DFT results

According to HSE06, CrTi3CN (Amm2) (using the Ti3MoCN cell parameters) has a computed band gap of 0.00 eV.

At the r2SCAN+rVV10 level, NbHfPb2O6 (I4mm) shows a computed band gap of 0.00 eV.

According to HSE06, AgCaSe2 (P4/mmm) has a computed band gap of 0.00 eV.

At the optB86b-vdW level, C2N4O4Te3 (C2/c) (+3% strain applied along the [100] axis) shows a computed band gap of 0.70 eV.

At the PBEsol level, Ru6Co (R-3m) (at 1.5 GPa) shows a computed band gap of 0.00 eV.

According to HSE06, ZrS (P4/nmm) (+2% [100] uniaxial strain, lateral dimensions fixed) has a computed band gap of 0.00 eV. Experiment gives unstrained ZrS (NaCl type, Fm-3m) a band gap of 0 eV (a metal, no gap).

According to DD-PBE0, Pb4Ga4GeS12 (P-421c) (+2.4% biaxial strain in the (001) plane) has a computed band gap of 3.31 eV. Measurements on unstrained Pb4Ga4GeS12 (tetragonal, P-421c) find a band gap of 2.35 eV (approximate).

According to PBEsol, TaHfSeTe3 (Pm) has a computed band gap of 0.00 eV.

According to HSE06, ZrSeTe (P3m1) (biaxial ε∥ = -1.2%, (0001) plane) has a computed band gap of 0.00 eV.

According to RS-DDH+SOC, Pb4SSe2Te (Imma) (Imma configuration, 46% heteroatomic pairs) (remark: doubtful: the k-mesh, or the interpolation on it, may be too coarse) has a computed band gap of 0.25 eV.

According to evGW0@r2SCAN, chalcopyrite ZnSiAs2 (I-42d) (-1.2% biaxial strain in the (110) plane) has a computed band gap of 1.64 eV. When unstrained ZnSiAs2 (I-42d) is measured, the band gap is 1.7 eV.

At the r2SCAN+rVV10 level, AuMo2Se4 (Fd-3m) (using the Cr2AuSe4 cell parameters) shows a computed band gap of 0.00 eV.

According to HSE06, FePO4 (I41/a) (at 6 GPa) has a computed band gap of 3.27 eV.

At the HSE06 level, TiBi2CaO6 (P-6m2) (remark: doubtful: two programs disagree under PBEsol) shows a computed band gap of 1.43 eV.

At the PBEsol level, Al5Ti4Rh (P4/mmm) shows a computed band gap of 0.00 eV.

At the r2SCAN+rVV10 level, Ga2In2N2AsSb (C2) shows a computed band gap of 0.00 eV.

At the RS-DDH level, CdZnTe2 (P-4m2) (-1.5% strain applied along the [110] axis) shows a computed band gap of 1.53 eV.

At the HSE06 level, Ir2Cu2Al3 (I4mm) shows a computed band gap of 0.00 eV.

At the SCAN level, Sn2HgSe3 (I4/mmm) shows a computed band gap of 0.00 eV.

According to vdW-DF2, AlIn4P3SbAs (Cc) (P1 configuration, 100% heteroatomic pairs) has a computed band gap of 0.21 eV.

According to DD-RSH-CAM, TiZnN2 (I-42d) has a computed band gap of 3.08 eV.

At the revM06 level, Hg3Mg2Se5 (I-4m2) shows a computed band gap of 2.55 eV.

According to r²SCAN, NbV4Ti (F-43m) has a computed band gap of 0.00 eV.

According to HSE06, ZrGeO4 (P4/nbm) has a computed band gap of 5.39 eV.